Computed values

Compound & Symmetry & Case & Theory & Average volume per atom [Å³/atom] & observed \\
\hline
orthorhombic perovskite MoSrO$_3$ & Imma & biaxial ε$_∥$ = +0.8%, (001) plane & HSE03 & 12 & - \\
BeO & P42/mnm & - & MACE-MPA-0 (machine-learned potential) & 7 & volume = 6.97 Å³/atom (diffraction) \\
ordered In$_{0.5}$Ga$_{0.5}$P & P3m1 & biaxial ε$_∥$ = -1.5%, (0001) plane & DFT-r2SCAN & 22 & - \\
AgTiB & P$\bar{3}$m1 & - & DFT-r2SCAN & 13 & - \\
MnSmSi & P4/nmm & - & MACE-MPA-0 (machine-learned potential) & 20 & - \\
Ga$_2$Ta$_3$Zr & Fmm2 & - & DFT-PBEsol & 17 & - \\
V2PdCu & P4/mmm & - & MS1 & 13 & - \\
GaIn$_7$Se$_4$S$_4$ & P3m1 & [0001] axis strained uniaxially by +0.75% & HSE06+D3 & 28 & - \\